Computed values

GeC2N4 [Pn-3m], on the lattice of SiC2N4
functional: PET-MAD-S 1.6+D3(BJ) (machine-learned potential)
remark: without LO-TO splitting
top zone-centre optical mode: 2638 cm^-1

Fe5S4 [I4/m]
functional: DFT-PBEsol
lowest zone-centre optic mode frequency (negative when imaginary): 162.8 cm^-1

tetragonal silver indium aluminum selenide (Ag3InAl2Se6) [No. 82]
functional: DFT-r2SCAN
hole effective mass (harmonic mean over directions): 0.428 m_e

tetragonal barium aluminum gallium telluride (BaAlGaTe4) [No. 111]
functional: DFT (LDA)
remark: doubtful
mean clamped-ion dielectric constant: 8.515
static refractive index n(0) averaged over directions: 2.918

tetragonal hafnium copper silicide (HfCu2Si2) [No. 139]
functional: SevenNet-0 (machine-learned potential)
cell volume per atom: 14 A^3/atom

K2ThCu2S4 [C2/m]
functional: CAM-B3LYP+SOC
calculated band gap: 4.8 eV
experiment: band gap = 2.17 eV (optical measurement)

tetragonal zirconium tantalum silicide (ZrTaSi) [No. 139], shear strain of +3% between the [001] and [100] directions
functional: SG4
average DOS within approximately ±0.2 eV of the Fermi level: 0.502 states/eV per atom
ΔE vs. the undeformed cell: 4.437 meV atom⁻¹
shearing stress: 2.668 GPa

Mn5Fe [P-62m], +2.25% shear strain between [11-20] and [1-100]
functional: HISS
calculated band gap: 0.0 eV